First-principles data

We ran r²SCAN on m-GaTe and found that its volume is 32 Å³ per atom. When it is measured, the volume is 29.94 Å³/atom (diffraction).
When Pb4MgSe5 [C2/m] is calculated with r2SCAN+rVV10, the bulk modulus is 53 GPa.
When RbKCu2Te2 [P2/m] is calculated with r²SCAN, the shear modulus is 9 GPa and the Young's modulus is 23 GPa.
We ran r2SCAN+rVV10 on a Rh2SnAs(11-1) slab [P2_1/m] and found that its work function is 4.6 eV.
When the (10-2) surface of InAs3O9 [P-1] is calculated with r²SCAN, the surface energy is 0.5 J/m².
We ran r²SCAN on Hf2MnPb2 [I4/mmm] and found that its formation energy is 0.0 eV per atom.
When LiLaAg15Ga8Al7Se32 [P1] is calculated with HSEsol, the theoretical band gap is 1.9 eV.
We ran HSE06 on Ta2RuPtAlSb [R3m] and found that its theoretical least direct gap is 1.24 eV and its theoretical band gap with spin-orbit coupling is 1.22 eV.
We ran r2SCAN+rVV10 on La4SiTe3 [Pm-3m] and found that its magnetic moment is 0.0 μB per atom.
When LuScAs2 [P63mc] is calculated with r²SCAN, the shear modulus is 62 GPa and the Young's modulus is 150 GPa.
When Mo3N2 [P6_3/mmc] is calculated with r²SCAN, the bulk modulus is 346 GPa.
When LuRh2Cd2 [I4/mmm] is calculated with r²SCAN, the magnetic moment is 0.0 μB per atom.
We ran OFR2 on MnRuAl2 [Fm-3m] and found that its formation energy is -0.5 eV per atom.
When Rb2HfO2(O2) [Cmcm] is calculated with r²SCAN, the volume is 18 Å³ per atom.
We ran r²SCAN on the (0001) surface plane of keithconnite (Pd20Te7) and found that its surface energy is 0.8 J/m².
When Tl3PbAl7S13 [R3c] is calculated with HSE06 with spin-orbit coupling, the band gap with spin-orbit coupling in HSE06 is 3.39 eV, the spin splitting at the valence edge in HSE06 is 4 meV, the linear coefficient of the valence edge's spin splitting in HSE06 is 0.09 eV Å, the share of Rashba's pattern in the valence edge's spins in HSE06 is 0.00 %, the spin splitting at the conduction edge in HSE06 is 0.000 meV and the linear coefficient of the conduction edge's spin splitting in HSE06 is 0.00 eV Å.